Simulation summary

CsVS$_{3}$, (100) film, about 10 Å thick (on the ordered crystal's own axes), with Se for the outermost S by DFT (LDA) → computed smallest direct gap 0.286 eV
AgBr$_{3}$ (R$\bar{3}$m, rhombohedral) by HSEsol → computed smallest direct gap 1.138 eV
Pb4S3Se (Pmmn), (001) surface, 16.8 Å film by DFT-r2SCAN → computed smallest direct gap 1.168 eV
tetragonal K2RbH2F (I4/mmm, #139) by DFT (LDA) → computed smallest direct gap 3.498 eV
Ca$_{2}$PN$_{3}$(001) surface (Cmce, orthorhombic), 5.6 Å film by GW (G0W0@r²SCAN) → computed smallest direct gap 3.854 eV
Sr8N4O (F-43m) by DFT-HSE06 → computed smallest direct gap 1.023 eV, hole mass (harmonic mean over directions) 0.698 m_e
CaGeSeO6 (P312), (11-20) surface, 9.8 Å film by DFT-r2SCAN → computed smallest direct gap 2.707 eV
CsPb$_{2}$Cl$_{5}$(100) surface (Immm, orthorhombic), 4.3 Å film by DFT-HSE06 → computed smallest direct gap 4.780 eV
Cu$_{2}$CdSiS$_{3}$Se(010) surface (Cm, monoclinic), 7.7 Å film by HISS → computed smallest direct gap 3.165 eV
Cs$_{2}$GeBr$_{6}$(110) surface (Fm$\bar{3}$m, cubic), 15.1 Å film by HISS+SOC → computed smallest direct gap 2.565 eV
InGaSe$_{3}$ (Cc, monoclinic) by HISS → computed smallest direct gap 2.159 eV, hole mass (harmonic mean over directions) 0.418 m_e
Cs$_{2}$SiH$_{6}$(11$\bar{2}$0) surface (P$\bar{3}$m1, trigonal), 5.7 Å film by HISS+SOC → computed smallest direct gap 3.065 eV
Zr$_{2}$TiO$_{6}$ (P4$_{2}$/mnm, tetragonal) by DFT-HSE06 → computed smallest direct gap 4.322 eV
Ca$_{2}$PbBr$_{6}$(10$\bar{1}$1) surface (P$\bar{3}$1m, trigonal), 9.0 Å film by HSE12 → computed smallest direct gap 4.868 eV
AgSbS (Pnma, orthorhombic) by mBEEF → computed smallest direct gap 0.472 eV
In$_{2}$Ga$_{4}$Te$_{3}$S$_{3}$ (Cm, monoclinic), sheet, 1 layer by vdW-DF-cx → computed smallest direct gap 1.555 eV
RuSbAs(110) surface (P2$_{1}$/c, monoclinic), 12.4 Å film by DFT-HSE06 → computed smallest direct gap 0.375 eV
Mg$_{2}$GeSiN$_{4}$(010) surface (Pmn2$_{1}$, orthorhombic), 11.4 Å film by DFT-PBEsol → computed smallest direct gap 1.944 eV
ZrO$_{2}$ (zirconium dioxide) (C2/m, monoclinic), (010)-oriented surface, 11.8 Å film by DFT-HSE06 → computed smallest direct gap 5.418 eV [lab value: bulk ZrO2 (monoclinic, P21/c): smallest direct gap = 5.3 eV (electron energy loss spectroscopy)]
In$_{4}$AlN$_{2}$As$_{3}$(11$\bar{2}$0) surface (R3m, rhombohedral), 3.9 Å film by DFT-PBEsol → computed smallest direct gap 1.566 eV
tetragonal potassium borohydride(100) surface, 11.6 Å film by DFT-HSE06 → computed smallest direct gap 6.456 eV
CsK$_{2}$Br$_{3}$(010) surface (Immm, orthorhombic), 13.7 Å film by HISS → computed smallest direct gap 5.874 eV
TiGeN2O (Cc), (010) surface, 6.0 Å film by DFT-HSE06 → computed smallest direct gap 3.169 eV
In2TeSe (P63mc) by evGW0@r²SCAN → computed smallest direct gap 1.167 eV
InGa2TeSe2 (Cm) by r²SCAN+D3(BJ) → computed smallest direct gap 0.891 eV
In$_{3}$GaSe$_{2}$S$_{2}$ (Pm, monoclinic), sheet, 2 layers by r²SCAN+D3(BJ) → computed smallest direct gap 1.633 eV
Sr$_{2}$AsI(11$\bar{2}$0) surface (R$\bar{3}$m, rhombohedral), 18.2 Å film by EV93 → computed smallest direct gap 1.206 eV
Cd3SSe2 (Cc) by HISS → computed smallest direct gap 2.047 eV
PbSe$_{2}$ (lead diselenide) (I4/mcm, tetragonal), (100)-oriented surface, 12.8 Å film by r²SCAN+rVV10 → computed smallest direct gap 0.683 eV
Ba2OHI (C2/m), (100) surface, 6.1 Å film by DFT-HSE06 → computed smallest direct gap 4.082 eV
Rb$_{2}$CuVS$_{4}$(010) surface (Fddd, orthorhombic), 16.6 Å film by HSE12s → computed smallest direct gap 2.007 eV
Al$_{3}$B$_{2}$As$_{5}$(11$\bar{2}$0) surface (R3m, rhombohedral), 7.5 Å film by DFT-r2SCAN → computed smallest direct gap 1.238 eV